Calculated properties

3C-silver was studied in GGA-PBE, where its ν (Hill average) equals 0.363, its longitudinal sound velocity vl (polycrystalline) equals 3.581 km s⁻¹, its polycrystalline shear wave velocity equals 1.661 km s⁻¹ and its Debye temperature from elastic wave velocities equals 213.1 K. Experiment gives Ag (Fm-3m) a Poisson's ratio of 0.37 (fcc, annealed), a longitudinal speed of sound of 3.65 km/s (polycrystal, 295 K), a transverse speed of sound of 1.6 km/s (isotropic) and a Debye temperature of 225 K (bulk).
zinc-blende SiGe (F-43m) was studied in GGA-PBEsol, where its ν (Hill average) equals 0.213, its empirical Vickers hardness estimate equals 8.681 GPa, its longitudinal sound velocity vl (polycrystalline) equals 6.329 km s⁻¹, its polycrystalline shear wave velocity equals 3.822 km s⁻¹ and its Debye temperature from elastic wave velocities equals 454.2 K.
Within r2SCAN meta-GGA, SnHfO₄ (tin hafnium oxide) (P4̄2₁m, No. 113) (remark: doubtful: two programs disagree under PBEsol) is found to have a ν (Hill average) of 0.297 and a longitudinal sound velocity vl (polycrystalline) of 6.645 km s⁻¹.
titanium orthosilicate (TiSiO₄) (F4̄3m, No. 216) was studied in GGA-PBE, where its ν (Hill average) equals 0.392, its longitudinal sound velocity vl (polycrystalline) equals 8.885 km s⁻¹, its polycrystalline shear wave velocity equals 3.751 km s⁻¹ and its Debye temperature from elastic wave velocities equals 458.9 K.
MgZnGa4O8 (F-43m) (on the lattice of MgZnAl4O8) was studied in GGA-PBE, where its ν (Hill average) equals 0.364, its longitudinal sound velocity vl (polycrystalline) equals 7.693 km s⁻¹, its polycrystalline shear wave velocity equals 3.555 km s⁻¹ and its Debye temperature from elastic wave velocities equals 558.2 K.
Within optB88-vdW, CsRbSnBr6 (F-43m) (on the lattice of CsRbSnI6) is found to have a ν (Hill average) of 0.124, a longitudinal sound velocity vl (polycrystalline) of 1.359 km s⁻¹, a polycrystalline shear wave velocity of 0.890 km s⁻¹ and a Debye temperature from elastic wave velocities of 82.55 K.
B1 hafnium carbide was studied in r2SCAN meta-GGA, where its ν (Hill average) equals 0.190, its longitudinal sound velocity vl (polycrystalline) equals 6.375 km s⁻¹, its polycrystalline shear wave velocity equals 3.942 km s⁻¹ and its Debye temperature from elastic wave velocities equals 558.7 K. Experiment gives HfC (Fm-3m) a Poisson's ratio of 0.17 (298 K) and a Debye temperature of 549 K (NaCl type, calorimetric).
YPdBi (F-43m) (on the lattice of YNiBi) was studied in GGA-PBEsol, where its ν (Hill average) equals 0.327, its longitudinal sound velocity vl (polycrystalline) equals 4.624 km s⁻¹, its polycrystalline shear wave velocity equals 2.346 km s⁻¹ and its Debye temperature from elastic wave velocities equals 280.2 K.
Cd₃HgS₄ (cadmium mercury sulfide) (P4̄3m, No. 215) was studied in GGA-PBEsol, where its ν (Hill average) equals 0.372, its longitudinal sound velocity vl (polycrystalline) equals 3.905 km s⁻¹, its polycrystalline shear wave velocity equals 1.761 km s⁻¹ and its Debye temperature from elastic wave velocities equals 202.6 K.
Cs₂AgLaCl₆ (cesium silver lanthanum chloride) (Fm3̄m, No. 225) was studied in RPBE, where its ν (Hill average) equals 0.367, its longitudinal sound velocity vl (polycrystalline) equals 2.933 km s⁻¹, its polycrystalline shear wave velocity equals 1.345 km s⁻¹ and its Debye temperature from elastic wave velocities equals 137.1 K.
Within r2SCAN meta-GGA, pyrite-type platinum diantimonide is found to have a ν (Hill average) of 0.253, a longitudinal sound velocity vl (polycrystalline) of 4.471 km s⁻¹, a polycrystalline shear wave velocity of 2.570 km s⁻¹ and a Debye temperature from elastic wave velocities of 299.3 K. As measured, it has a Debye temperature of 325 K (single crystal, 300 K, calorimetric, approximate, n-type, n = 2.26e18 cm-3 at 77 K, heat capacity).
Within PBE+D3(BJ), MnCl2 (P42/nmc) (remark: not the ground state; doubtful) is found to have a ν (Hill average) of 0.337.
Within GGA-PBEsol, cubic lead zirconate (Pm3̄m, No. 221) is found to have a ν (Hill average) of 0.291, a longitudinal sound velocity vl (polycrystalline) of 5.873 km s⁻¹, a polycrystalline shear wave velocity of 3.188 km s⁻¹ and a Debye temperature from elastic wave velocities of 437.3 K.
cubic perovskite BaNbO₃ was studied in DFT-LDA, where its ν (Hill average) equals 0.276, its longitudinal sound velocity vl (polycrystalline) equals 7.052 km s⁻¹, its polycrystalline shear wave velocity equals 3.921 km s⁻¹ and its Debye temperature from elastic wave velocities equals 548.6 K.
Within DFT-LDA, silicon carbide (SiC) (F4̄3m, No. 216) (cell parameters taken from GeC) is found to have a ν (Hill average) of 0.059, a longitudinal sound velocity vl (polycrystalline) of 11.12 km s⁻¹, a polycrystalline shear wave velocity of 7.616 km s⁻¹ and a Debye temperature from elastic wave velocities of 1096 K. Experimentally, unstrained SiC (3C, F-43m) has a Debye temperature of 1200 K (300 K). Experimentally, unstrained SiC (cubic, F-43m) has a longitudinal speed of sound of 11.2 km/s. Experimentally, unstrained SiC (phase not stated) has a transverse speed of sound of 7.3 km/s. Experimentally, unstrained SiC (β, F-43m) has a Poisson's ratio of 0.19.
TlCl (Fm-3m) was studied in r2SCAN+rVV10, where its ν (Hill average) equals 0.377, its longitudinal sound velocity vl (polycrystalline) equals 2.333 km s⁻¹, its polycrystalline shear wave velocity equals 1.038 km s⁻¹ and its Debye temperature from elastic wave velocities equals 109.5 K. Experimentally, TlCl (CsCl type, Pm-3m) has a longitudinal speed of sound of 2.276 km/s (300 K, Hill average from single-crystal constants, ultrasonic pulse), a transverse speed of sound of 1.147 km/s (300 K, Hill average from single-crystal constants, ultrasonic pulse) and a Debye temperature of 126.8 K (298 K, from elastic constants, Hill average from single-crystal constants). Experimentally, TlCl (Pm-3m) has a Poisson's ratio of 0.33.